Computed values

r2SCAN predicts that TaNb2W2Ru [Cmmm] has a mean atomic volume of 16.4 Å³ per atom.

r2SCAN predicts that Rb2KAu3Bi2 [R-3m] (at a pressure of 1 GPa) has a mean atomic volume of 32.2 Å³ per atom.

MACE-MPA-0 (machine-learned potential) gives CaPdP2O6 [R3] a mean atomic volume of 18.2 Å³ per atom.

r2SCAN+D3(BJ) predicts that Ga5Al3TeSe7 [P3m1] has a mean atomic volume of 25.4 Å³ per atom.

PET-MAD-S 1.6+D3(BJ) (machine-learned potential) gives AlN [P42/mnm] (-2% biaxial strain in the (110) plane) a mean atomic volume of 10.4 Å³ per atom. In experiments on unstrained AlN (P63mc), the volume is 10.43 Å³/atom (diffraction).

PBEsol gives Hf3NbC4 [P4/mmm] a mean atomic volume of 11.9 Å³ per atom.

r2SCAN gives BaIn2Sb [P4mm] a mean atomic volume of 34.0 Å³ per atom.

LDA gives B3N2P [I-4m2] a mean atomic volume of 7.4 Å³ per atom.

LDA gives TiAsSe [C2/m] a mean atomic volume of 17.0 Å³ per atom.

HSE06 gives ZrGe2CuN [P4/mmm] a mean atomic volume of 15.7 Å³ per atom.

PBEsol gives Si2AsN3 [P21] a mean atomic volume of 11.5 Å³ per atom.

PBEsol predicts that Hg3SnS2Te2 [P3m1] (at a pressure of 6 GPa) has a mean atomic volume of 27.5 Å³ per atom.

r2SCAN gives TiNbV4 [F-43m] a mean atomic volume of 14.9 Å³ per atom.

PBEsol gives NaBa2SbO [P4/mmm] a mean atomic volume of 27.9 Å³ per atom.

r2SCAN+D3(BJ) predicts that HfAs2O6F2 [P-3m1] has a mean atomic volume of 14.7 Å³ per atom.

PET-OMAD-S (machine-learned potential) predicts that In2Ga5Sb7 [I-4m2] has a mean atomic volume of 30.2 Å³ per atom.

mBEEF predicts that Nb5Ru [P4/mmm] (uniaxial strain ε = +0.8% along [100]) has a mean atomic volume of 16.8 Å³ per atom.

HSE06+D3(BJ) gives TeO2 [Pmc21] a mean atomic volume of 14.9 Å³ per atom. Measurements on TeO2 (P41212) find a volume of 14.70 Å³/atom (diffraction).

HSE06 gives SrPbS2 [R-3m] a mean atomic volume of 27.2 Å³ per atom.

PBEsol predicts that KLi2AcAs2 [C2/m] has a mean atomic volume of 25.2 Å³ per atom.

MACE-MPA-0 (machine-learned potential) predicts that Pb2CdSnSe4 [R3m] (-1.6% uniaxial strain along [0001]) has a mean atomic volume of 27.7 Å³ per atom.

PBEsol gives Cu2CdGeS2Se2 [Fmm2] a mean atomic volume of 20.9 Å³ per atom.

r2SCAN gives NiAl5 [I4/mcm] a mean atomic volume of 15.5 Å³ per atom.

HSE06+D3 predicts that Sr2TeBr2 [R-3m] has a mean atomic volume of 37.7 Å³ per atom.